DFT results

Formula, Symmetry, System, Theory, Remark, Result, lab value
Hg4Zn4S3Te5, P3m1, -, Stillinger-Weber (force field), -, arithmetic mean of the Voigt and Reuss shear moduli 19.08 GPa; E_Hill 51.93 GPa; elastic stiffness c11 86.74 GPa; elastic stiffness c12 50.63 GPa; elastic stiffness c13 47.67 GPa; elastic stiffness c33 96.47 GPa, -
Li2PdBr4, P4/mmm, -, HSE06@PBE, -, calculated Eg 1.8 eV, -
CaPbPt6O8, Pm-3, -, DFT (PBEsol), -, calculated Eg 0.0 eV, -
ordered Sn0.25Ge0.25Si0.5O2, P1, uniaxial strain ∥ [001]: +1.5%, GLLB-SC, doubtful: the differences between the cells may be largely numerical noise or rounding, conduction-band effective mass 0.82 m0, -
InGaN2, P3m1, -, DFT (PBEsol), -, ΔHf -0.2 eV/atom, -
Rb2Ni2V4O13, C2/m, -, PBE+U, -, volume per atom 13 Å³ per atom, -
ordered Zr0.5Ti0.5CoP, P-4m2, -, DFT (r2SCAN), doubtful, conduction-band effective mass 1.79 m0, -
θ-Ni2Si, P6_3/mmc, -, PW91, -, density of states within about 0.2 eV of the Fermi energy 0.547 states/eV per atom, -
ordered Cd0.25Zn0.75O, Amm2, -, rSCAN, -, harmonic average of the effective mass of holes over crystal directions 0.406 m0, -
AlB2-type VB2, P6/mmm, "+1.6% uniaxial strain along [1-100], other dimensions held", DFT (PBE), -, mean nearest-neighbor separation 1.927 angstrom; shortest center-to-vertex distance in the B coordination polyhedron 1.739 angstrom; longest B bond length in the first coordination shell 1.753 angstrom, -
TiSi2C3, P3m1, -, DFT (PBE), -, unit-cell parameter a 3.165 angstrom; c-axis length 15.73 angstrom; crystallographic density Dx 3.407 g/cm^3; mean nearest-neighbor separation 1.925 angstrom, -
Co3Ag2Cu, P3m1, ε_biax = -0.8% in the (0001) plane, DFT (PBE), -, density of states within about 0.4 eV of the Fermi energy 0.799 states/eV per atom; spin polarisation of the electronic states near the Fermi level -59.01 %; largest single-site spin moment (m_max) 1.732 μB; E_strained − E_unstrained 1.569 meV/atom; mean in-plane normal stress in the tension-positive convention -2.467 GPa, -
rock-salt GeSe, Fm-3m, -, DFT (PBE), -, bulk modulus 58 GPa, GeSe (Pnma): bulk modulus = 37.9 GPa
PtS, P42/mmc, -, WC, without LO-TO splitting, highest Γ-point phonon frequency 483 cm-1, -
Ag2LiScI6, Fm-3m, pressurized to 6 GPa, DFT (PBEsol), -, volume per atom 29 Å³ per atom, -
CaPbHf2O6, P4/mmm, -, DFT-LDA, doubtful: it includes the strain energy of another functional's geometry, ΔHf -3.2 eV/atom, -
beta-MnO2, -, ε_biax = +2.4% in the (001) plane, MACE-MPA-0 (machine-learned potential), -, volume per atom 10 Å³ per atom, unstrained MnO2 (P42/mnm): volume = 9.26 Å³/atom (diffraction)
CrSi4NbN6, P-3m1, -, DFT (PBEsol), -, volume per atom 9 Å³ per atom, -
cubic CsPbBr3, Pm-3m, -, DFT (PBE), -, bulk modulus 19 GPa, "CsPbBr3 (orthorhombic perovskite, Pnma): bulk modulus = 17.5 GPa (300 K, high-pressure synchrotron powder XRD)"
MoRu, P-6m2, -, SevenNet-l3i5 (machine-learned potential), -, ΔHf 0.0 eV/atom, -
PbZnSSe, P4/mmm, -, PET-OMat-S (machine-learned potential), -, volume per atom 24 Å³ per atom, -
ordered Sc0.25Ga0.25Al0.5N, Pm, -, hybrid DFT (HSE06), -, calculated Eg^dir 4.507 eV, -
Hf4Co7Ge6, Im-3m, -1.5% biaxial strain in the (110) plane, DFT (PBE), -, volume per atom 14 Å³ per atom, -
ordered SnZr0.5Ti0.5O3, Pmm2, -, hybrid DFT (HSE06), -, calculated Eg^dir 2.833 eV, -